Formula & Space group & experimental value & Functional & Volume per atom [Å^3/atom] \\
\hline
tetragonal Sn2GaTa5 & I4/mcm & - & DFT (r2SCAN) & 18 \\
orthorhombic CeCaBaO4 & Pmc21 & - & DFT (r2SCAN) & 17 \\
Ag2CuTaTe4 & P-42m & - & DFT (r2SCAN) & 31 \\
Ca5P8 & C2/m & - & DFT (r2SCAN) & 22 \\
orthorhombic AgLaSrTe3 & Pnma & - & r²SCAN+rVV10 & 33 \\
trigonal CmMnCo2Sn2 & P-3m1 & - & DFT (r2SCAN) & 19 \\
In2Ta4MoSe10 & P-3m1 & - & rev-vdW-DF2 & 22 \\
hexagonal BiPb & P63/mmc & - & DFT (r2SCAN) & 34 \\
triclinic ScYTe3Se & P-1 & - & DFT (r2SCAN) & 30 \\
hexagonal Ni3Fe & P63/mmc & Ni3Fe (Pm-3m): volume = 11.14 Å³/atom (diffraction) & DFT (r2SCAN) & 11 \\
orthorhombic CdSiN2 & Pna21 & - & r²SCAN+rVV10 & 12 \\
tetragonal Bi2MgBa & I4/mmm & - & r²SCAN+rVV10 & 34 \\
tetragonal InMgSb & P4/nmm & - & r²SCAN+rVV10 & 27 \\
rhombohedral W2Si3As3SeS3 & R3 & - & r²SCAN+D4 & 22 \\
Y3Se2S & Immm & - & DFT (r2SCAN) & 23 \\
monoclinic V3Ga2K3O12 & C2/c & - & r²SCAN+U & 13 \\
PtSeS & R3m & - & r²SCAN+D4 & 21 \\
orthorhombic PdCsTe & Pnma & - & DFT (r2SCAN) & 37 \\
hexagonal Ta3C2N & P63/mmc & - & DFT (r2SCAN) & 11 \\
tetragonal Al4Sr & I4/mmm & - & DFT (r2SCAN) & 22 \\
ZnAl2SiAs4 & I-4 & - & r²SCAN+rVV10 & 22 \\
AgTa3O8 & Ibam & - & hybrid DFT (HSE06) & 11 \\
orthorhombic PtIrW & Imm2 & - & DFT (r2SCAN) & 15 \\
orthorhombic InYTe3 & Fddd & - & DFT (r2SCAN) & 36 \\
Ti3BeB4C & Amm2 & - & DFT (r2SCAN) & 9 \\
trigonal Zn2MgSb2 & P-3m1 & - & DFT (r2SCAN) & 23 \\
tetragonal Re3NbTa4 & P4/mmm & - & DFT-PBEsol & 16 \\
trigonal In2O & P-3m1 & - & r²SCAN+rVV10 & 20 \\
Y2MgHf6O16 & R-3 & - & DFT (r2SCAN) & 12 \\
orthorhombic Ta2Ti2O9 & Pmmn & - & DFT (r2SCAN) & 14 \\
hexagonal PbBa2 & P63/mmc & - & hybrid DFT (HSE06) & 43 \\
tetragonal Ga4Si3O12 & I-42d & - & DFT (r2SCAN) & 10 \\